Calculations on AlB5N6 (R32) with PBE+D3(BJ) yield a calculated band gap of 3.77 eV.

Calculations on ordered W0.75Mo0.25O3 (I4mm) (under biaxial strain of +1.5% in the (100) plane) with PBEsol yield a calculated band gap of 0.33 eV.

Calculations on Nb2CN (Imm2) (under biaxial strain of +1.5% in the (001) plane) with PBEsol yield an average DOS within approximately ±0.2 eV of the Fermi level of 0.519 states/eV per atom, a Fermi velocity averaged over the Fermi surface of 3.396 10⁵ m/s, an E_strained − E_unstrained of 10.30 meV atom⁻¹ and a mean in-plane stress σ_∥ (positive = tensile) of 9.923 GPa.

Calculations on the zirconium nickel silicide ZrNiSi4 (P2/c) with r2SCAN (remark: doubtful: it includes the strain energy of another functional's geometry) yield a ΔH_f of -0.26 eV per atom.

Calculations on monoclinic indium(II) selenide (under biaxial strain of +1.2% in the (001) plane) with PBE+D3(BJ) yield a softest optical mode frequency at q = 0 (negative if unstable) of 46.56 cm⁻¹.

With PBEsol, we obtain for the barium scandium tantalum oxide Ba2ScTaO6 (Pmm2) (under biaxial strain of -2% in the (010) plane) (remark: doubtful) an orientationally averaged electronic relative permittivity ε_r,∞ of 5.170 and a static refractive index n(0) averaged over directions of 2.274.

Calculations on the tin platinum sulfide SnPtS4 (P-3m1) with LDA yield an electron effective mass m* of 0.39 m0.

With PBEsol, we obtain for GeSi3O8 (Immm) (at 6 GPa) a softest optical mode frequency at q = 0 (negative if unstable) of 190.3 cm⁻¹.

With r2SCAN, we obtain for the Fe-Ni compound Fe2Ni (I4/mmm) (under an applied pressure of 4.5 GPa) a calculated band gap of 0.00 eV.

With PBEsol, we obtain for ordered Cd0.5Hg0.5Se (P4/mmm) (initial space group Amm2) an average DOS within approximately ±0.2 eV of the Fermi level of 0.331 states/eV per atom, a Fermi velocity averaged over the Fermi surface of 6.035 10⁵ m/s and a ΔE relative to P4/mmm of 0.00 meV atom⁻¹.

Calculations on ruthenium metal (Ru) (Im-3m) with PBEsol yield an average DOS within approximately ±0.2 eV of the Fermi level of 1.893 states/eV per atom and a Fermi velocity averaged over the Fermi surface of 3.792 10⁵ m/s.

With r2SCAN, we obtain for ordered Sc0.5In0.5N (R-3m) an electron effective mass m* of 0.74 m0.

Measurements on unstrained BaO2 (I4/mmm) find a refractive index of 1.775 (at 589 nm, middle principal value). With PBE, we obtain for tetragonal barium dioxide (under biaxial strain of -1% in the (110) plane) a softest optical mode frequency at q = 0 (negative if unstable) of 116.6 cm⁻¹, an orientationally averaged electronic relative permittivity ε_r,∞ of 3.549 and a static refractive index n(0) averaged over directions of 1.884.

Calculations on Pb2TiVO6 (P4/mmm) with HSEsol yield a net magnetic moment μ of 0.10 μB per atom.

Calculations on the hafnium niobium carbide HfNbC2 (P-6m2) with MACE-MPA-0 (machine-learned potential) yield an elastic tensor component C44 of 10.39 GPa and a VRH Poisson's ratio of 0.415.

With SevenNet-l3i5 (machine-learned potential), we obtain for the scandium indium aluminum nitride Sc2In3AlN6 (P2/m) a ΔH_f of -0.64 eV per atom.

Experiment gives SiO2 (amorphous) an electron mass of 0.5 m_e (film, tunnelling effective mass, thermally grown thin oxide, Fowler-Nordheim tunnelling). With r2SCAN, we obtain for orthorhombic tridymite (SiO2) (C2221) (+0.5% uniaxial strain along [100]) an electron effective mass m* of 0.55 m0.

Calculations on NaAgClBr (R3m) (under biaxial strain of +3% in the (0001) plane) with MACE-MPA-0 (machine-learned potential) yield a mean atomic volume of 25.5 Å³/atom.

Calculations on ReSeTe (P-6m2) with optB88-vdW yield an average DOS within approximately ±0.2 eV of the Fermi level of 0.953 states/eV per atom, an elastic tensor component C11 of 60.01 GPa, an elastic tensor component C12 of 63.92 GPa, an elastic tensor component C13 of 11.81 GPa, an elastic tensor component C33 of 47.14 GPa and an elastic tensor component C44 of 12.91 GPa.

With PBEsol, we obtain for the magnesium cobalt oxide MgCo4O5 (I-4) a ΔH_f of -1.09 eV per atom.

With PBE, we obtain for Sc2Mn3Si (P63/mmc) a mean atomic volume of 14.1 Å³/atom.

In experiments on SnS (Pnma), the formation enthalpy is -100 kJ/mol (298 K). With r²SCAN+rVV10, we obtain for zinc-blende tin(II) sulfide a ΔH_f of -0.12 eV per atom.

When Zn2P2O7 (C2/c) is measured, the volume is 11.02 Å³/atom (350 K, diffraction). With PBE, we obtain for beta-zinc diphosphate (C2/m) a mean atomic volume of 11.2 Å³/atom.

With rSCAN, we obtain for spinel MgRh2O4 a calculated direct gap E_g,dir of 1.533 eV.